Nb3Fe8Al (P3m1) / r²SCAN / volume: 13.4 A^3/atom
K2NiF4-type Sr2CoO4 / r²SCAN / volume: 12.8 A^3/atom
La3NiGa10 (Immm) / r2SCAN+rVV10 / volume: 20.2 A^3/atom
paraelectric antimony sulphoiodide / r2SCAN+D4 / volume: 30.6 A^3/atom; vs observed: volume = 29.73 Å³/atom (diffraction)
PdSnSe2 (Imma) / r2SCAN+rVV10 / volume: 23.9 A^3/atom
Ba3Zn2Ga4 (P-6m2) / r2SCAN+rVV10 / volume: 28.2 A^3/atom
Co2Ni (Pnma) / r²SCAN / volume: 10.7 A^3/atom
La3PtSi2 (Pnma) / PBEsol / volume: 25.4 A^3/atom